Simulation summary

AlN (Fm-3m) by v2-sregTM -> calculated band gap 5.05 eV; vs experiment: AlN (wurtzite, P63mc): band gap 6.2 eV (298 K)
BaRaCaSO6 (F-43m) by DD-RSH-CAM -> calculated band gap 6.48 eV
LiGaS2 (lithium gallium sulfide) (No. 122) by B3LYP -> calculated band gap 4.28 eV; vs experiment: LiGaS2 (Pna21): optical gap 4.02 eV (at 80 K, from a Tauc plot of absorption, on a single crystal)
CuSnAsTe (No. 160) by HSE12s -> calculated band gap 0.00 eV
Sn2SiC (P3m1) by vdW-DF-cx -> calculated band gap 0.00 eV
SrVP2O8 (No. 12) by TASK -> calculated band gap 0.52 eV
rock-salt sodium bromide, -1% axial strain in the [110] direction by GW (G0W0@PBE) -> calculated band gap 6.75 eV; vs experiment: unstrained NaBr (Fm-3m): band gap 7.1 eV
GaAl2BN4 (No. 82), pressure: 4 GPa by hybrid DFT (HSE06) -> calculated band gap 4.38 eV
VCu2Zn (No. 123) by SCAN -> calculated band gap 0.00 eV
Zr2NbCo2 (No. 71), +3.6% equibiaxial strain in (001), other strain components zero by rVV10 -> calculated band gap 0.00 eV
MoCo4Al3 (No. 123) by DFT (r2SCAN) -> calculated band gap 0.00 eV
WMo2Ta (No. 123) by hybrid DFT (HSE06) -> calculated band gap 0.00 eV